SevenNet-0 (machine-learned potential) gives Zr6TiTe2 in P-62m a bulk modulus of 86 GPa.

DFT (PBE) predicts that CoFePtNi in Pmmm, no. 47 has a net magnetic moment of 1.4 μB/atom. Experimentally, Fe0.25Co0.25Ni0.25Pt0.25 (alloy, Fm-3m) has a saturation moment per atom of 1.464 μB (magnetization isotherm at 50 K).

DFT (r2SCAN) gives Nb$_3$HfO$_8$ in Imm2, no. 44 a density of 6.730 g/cm³, a mean distance to the nearest neighbour of 2.007 Å, a lattice constant a of 6.891 Å, a lattice constant b of 6.902 Å and a lattice constant c of 12.14 Å.

WC predicts that GaScO$_3$ in R-3c, no. 167 has a bulk modulus of 161 GPa.

DFT (PBEsol) predicts that GeSnO4 in Cmmm has a density of 6.546 g/cm³, a mean distance to the nearest neighbour of 1.929 Å, a lattice constant a of 6.451 Å, a lattice constant b of 6.562 Å, a lattice constant c of 3.060 Å and a mean distance from the Sn site to its 6 nearest neighbours of 2.050 Å.

r²SCAN+rVV10 gives EuTe (europium monotelluride) in Fm-3m, no. 225 a volume of 34 Å³/atom. As measured, it has a volume of 35.68 Å³/atom (diffraction).

DFT (PBE) predicts that Cu$_2$SeP in R-3m, no. 166 has a density of states within about 0.2 eV of the Fermi level of 0.565 states/eV per atom and a mean Fermi velocity of 6.908 10⁵ m/s.

AM05 predicts that CoPdB in Ima2, no. 46 (on the lattice of CoNiB) has a calculated band gap of 0.0 eV.

DFT (PBE) predicts that Na$_6$SbBi in P-6m2, no. 187 (-0.5% uniaxial strain along [1-100]) has a volume of 31 Å³/atom.

LAK gives cubic lanthanum iron oxide in Pm-3m, no. 221 (at 2 GPa) (remark: doubtful) a volume of 12 Å³/atom. In experiments on LaFeO3 (Pnma) at ambient pressure, the volume is 12.10 Å³/atom (50 K, diffraction).

hybrid DFT (HSE06) predicts that MgInAlO$_4$ in R3m, no. 160 (+2% uniaxial strain along [1-100], other dimensions held) has a calculated smallest direct gap of 4.352 eV.

DFT (PBEsol) gives minium (trilead tetraoxide) (+2% uniaxial strain along [100], other dimensions held) a hole mass (harmonic mean over directions) of 1.157 m_e, an energy relative to the unstrained cell of 0.884 meV/atom and a uniaxial stress, positive in tension of 0.892 GPa.

DFT (r2SCAN) gives wurtzite aluminium arsenide in P6$_3$mc, no. 186 a shear modulus (Hill average) of 44.00 GPa, a Young's modulus (Hill average) of 110.8 GPa, an elastic constant C11 of 141.2 GPa, an elastic constant C12 of 51.53 GPa and an elastic constant C13 of 35.47 GPa. As measured, AlAs (F-43m) has a shear modulus of 44 GPa and a Young's modulus of 116 GPa.

DFT (LDA) gives a freestanding sheet of InSbSe$_2$Te a formation energy of -0.2 eV/atom.

MACE-MPA-0 (machine-learned potential) gives Ba$_2$AsTaO$_6$ in P4/mmm, no. 123 (remark: without LO-TO splitting) a highest zone-center phonon frequency of 650 cm-1.

DFT (PBE) predicts that Ir$_2$PdNiSi$_4$ in Pm, no. 6 has a density of states within about 0.2 eV of the Fermi level of 0.261 states/eV per atom.